1. SnPtS$_2$TeSe, free-standing 2D crystal: HSEsol theoretical band gap 0.8 eV
2. MgO (Fm-3m): PBE volume 10 Å³/atom [lab value: volume 9.35 Å³/atom (300 K, diffraction)]
3. ZrTiPt$_2$Si$_2$ (#31): PET-MAD-S 1.6+D3(BJ) (machine-learned potential) volume 15 Å³/atom
4. TeSe$_2$ (#96), neutral tellurium vacancy, 24-atom supercell: PBE mean outward shift of the defect site's first shell of neighbours -0.127 Å, largest shift of a host atom 0.880 Å
5. Pb$_2$CGe (#115), phosphorus incorporated on the germanium sublattice, P doping level: 12.5%: WC density of states within about 0.4 eV of the Fermi level 0.288 states/eV per atom
6. RbAuC2N2 (R-3): MS2 (remark: doubtful: it includes the strain energy of another functional's geometry) formation energy 0.0 eV/atom
7. ordered Ge$_{0.875}$Sn$_{0.125}$ (#156), phosphorus incorporated on the tin sublattice, site fraction 1/4: MACE-MPA-0 (machine-learned potential) substitution energy -0.1 eV
8. ordered Al$_{0.5}$Ga$_{0.5}$Sb (#115): PBE volume 30 Å³/atom
9. CsRbLu2Se4 (C2/m): PBE lattice constant a 16.53 Å, lattice constant b 4.185 Å, lattice constant c 7.247 Å, density 5.918 g/cm³, mean distance to the nearest neighbour 3.015 Å, β of the conventional cell 98.31 °
10. CdTe (cadmium(II) telluride): HSE06@PBE theoretical smallest direct gap 1.445 eV [lab value: band gap 1.44 eV (β, 300 K)]
11. SiC (carborundum) (#156), neutral carbon vacancy (site 1 of 5), 40-site supercell, μ_Si at the Si-rich limit: vdW-DF-cx (remark: doubtful: it includes the strain energy of another functional's geometry) formation energy 3.6 eV
12. T2-MgAl$_2$C$_2$, silver incorporated on the magnesium sublattice, site fraction 1/9: PBE theoretical gap between filled and empty levels 0.000 eV
13. MoIr (#166), neutral hydrogen at an interstitial site, 32-site supercell, μ_Ir at the Ir-rich limit: PBE (remark: doubtful: it includes the strain energy of another functional's geometry) formation energy 0.5 eV
14. C15 NbCr$_2$, tantalum incorporated on the niobium sublattice, site fraction 1/8: r²SCAN+rVV10 (remark: doubtful) density of states within about 0.4 eV of the Fermi level 0.909 states/eV per atom
15. FeNiB2 (Pmn21): PBE formation energy -0.3 eV/atom
16. Pb$_2$ZrTiO$_6$ (lead zirconate titanate 50/50) (#38), (010) slab, film 16.0 angstroms in thickness: HSEsol theoretical smallest direct gap 3.418 eV